| compound | space group | case | theory | remark | result | measured |
|---|---|---|---|---|---|---|
| rhombohedral AlGaS3 | R3c | - | DFT-PBE | - | hole conductivity effective mass (directional harmonic mean) 0.636 m_e | - |
| ordered NbMo0.5W0.5S4 | - | two-dimensional (2D) nanosheet, +0.5% in-plane biaxial strain | DFT (LDA) | - | mean density of states in a window of roughly ±0.2 eV centred on EF 0.356 states/eV per atom | - |
| Sc2AlGaO6 | Cm | - | DFT-PBEsol | - | lattice parameter a 11.75 Å; length of lattice vector b 3.051 Å; c-axis length 6.354 Å; density 4.306 g/cc; mean nearest-neighbor separation 1.921 Å; ∠(a, c) of the conventional cell 106.8 deg | - |
| double perovskite Sr2MgWO6 | I4/m | (001) biaxial strain, ε = +2% | HSE06@PBE | - | calculated band gap 4.7 eV | unstrained Sr2MgWO6 (I4/m): optical gap = 3.6 eV (at room temperature, from the onset of optical absorption) |
| GaB3N3As | Cm | at 4 GPa | rev-vdW-DF2 | - | mean atomic volume 11 A^3/atom | - |
| rhombohedral HfZr3CN3 | R3m | - | DFT-PBEsol | - | mean density of states in a window of roughly ±0.2 eV centred on EF 0.304 states/eV per atom | - |
| monoclinic YScAl2N4 | P2/m | - | DFT-PBE | - | hole conductivity effective mass (directional harmonic mean) 0.468 m_e | - |
| MnFe2Pt3Ni6 | Pmm2 | +2.4% biaxial strain in the (100) plane | DFT-PBEsol | - | mean atomic volume 12 A^3/atom | - |
| tetragonal Fe6Cd2CN | P4/mmm | - | DFT-PBE | - | mean density of states in a window of roughly ±0.2 eV centred on EF 1.017 states/eV per atom; spin polarization ratio near the Fermi energy -62.16 %; largest local magnetic moment (spin contribution) 2.228 μB | - |
| HCrO2 | Pmn21 | - | DFT-r2SCAN | not the ground state | mean atomic volume 8 A^3/atom | volume = 7.70 Å³/atom (diffraction) |
| rhombohedral In3GaNAs3 | R3m | - | PET-OMat-S (machine-learned potential) | - | ΔEf 0.1 eV/atom | - |
| tetragonal ordered SrHf0.5Ti0.5O3 | P4/mmm | P = 6 GPa | DFT-PBE | - | lattice parameter a 4.013 Å; c-axis length 7.960 Å; density 6.445 g/cc; mean nearest-neighbor separation 2.130 Å; shortest bond length from Ti to its first coordination sphere 1.914 Å; distance from titanium to the furthest atom in its first coordination sphere 2.007 Å | - |
| rhombohedral ZrRuN2 | R-3m | (0001) biaxial strain, ε = +2% | HSE06@PBE | - | calculated lowest direct bandgap 1.948 eV | - |
| monoclinic ordered PtGe0.25Si0.75 | Pm | under uniaxial strain of -1.5% in the [010] direction | DFT-r2SCAN | - | mean density of states in a window of roughly ±0.2 eV centred on EF 0.219 states/eV per atom | - |
| diamond-cubic Ge | Fd-3m | - | DFT-PBEsol | - | mean atomic volume 23 A^3/atom | volume = 22.63 Å³/atom (diffraction) |
| monoclinic Sr4RhSbO8 | C2/m | - | DFT-PBEsol | doubtful | mean density of states in a window of roughly ±0.4 eV centred on EF 0.129 states/eV per atom | - |